{"compound": "β-HgS", "space_group": "F-43m", "system": "(110) surface, 22.9 Å film", "measured": "HgS (F-43m): optical gap = 0.54 eV (film, absorption edge from transmission and reflection)", "method": "r2SCAN meta-GGA", "calculated minimum direct band gap [eV]": 0.319}
{"compound": "Mg3H2Cl4", "space_group": "I4/mmm", "system": "(100)-oriented surface, slab thickness = 14.6 Å", "method": "HSE06@PBE", "calculated minimum direct band gap [eV]": 5.218}